DFT results

We ran DFT-PBEsol on CoCr₂ (Fd3̄m) ((111) in-plane biaxial strain of -0.5%) and found that its elastic strain energy is 0.723 meV per atom and its average in-plane stress (tensile positive) is -2.088 GPa.
We ran DFT (LDA) on tetragonal BFe₂ (I4/mcm) (under an applied pressure of 16 GPa) and found that its density of states within about 0.2 eV of the Fermi energy is 0.750 states/eV per atom, its electron spin polarization in an energy window around EF is -19.79 % and its maximum site-projected spin moment is 1.879 μB. As measured, BFe2 (tetragonal CuAl2-type, I4/mcm) at ambient pressure has an ordered moment of 1.9 μB (for Fe).
We ran DFT-r2SCAN on Nb5In3 (Cmmm) (remark: without LO-TO splitting) and found that its top zone-centre optical mode is 239 cm-1.
We ran DFT-PBEsol on CsLiO₄Se (F4̄3m) and found that its min. optical phonon freq. at Γ (imag. as negative) is -83.95 cm-1, its mean electronic dielectric constant ε∞ is 2.441, its directionally averaged long-wavelength refractive index is 1.562 and its refractive index difference ne − no is 0.000.
We ran r2SCAN+D3(BJ) on O₉Se₄ (R3̄) and found that its cell volume per atom is 12.6 A^3/atom.
When Al₂Te₅ (Cmc2₁) ((001) in-plane biaxial strain of +2%) is calculated with HSE06+D3, the min. optical phonon freq. at Γ (imag. as negative) is -29.81 cm-1.
When MoGeAs (P3212) is calculated with optB88-vdW, the E_f is 0.14 eV atom⁻¹.
We ran DFT-PBEsol on AsCdGeP (R3m) and found that its cell volume per atom is 24.2 A^3/atom.